Computed values

We ran r2SCAN on Ba2I3Br (space group P-3m1) (remark: doubtful: two programs disagree under PBEsol) and found that its average electron effective mass is 0.47 mₑ.
We ran r2SCAN on UCu2P2O10 (space group C2/m) (+1% equibiaxial strain in (010)) and found that its maximum local spin moment is 0.715 μ_B, its elastic strain energy is 1.208 meV per atom and its average in-plane stress (tensile positive) is 1.457 GPa.
When AgAlGeS4 (space group I-4) (+1% strain applied along the [001] axis) is calculated with HSE06 (remark: doubtful), the average electron effective mass is 0.82 mₑ.
When ZnCu2GeSe4 (space group I-4) is calculated with optB88-vdW (remark: doubtful: the gap is so narrow that the bands may be crossed or inverted), the calculated minimum direct band gap is 0.120 eV. In the lab, it shows a band gap of 1.38 eV (powder, diffuse reflectance).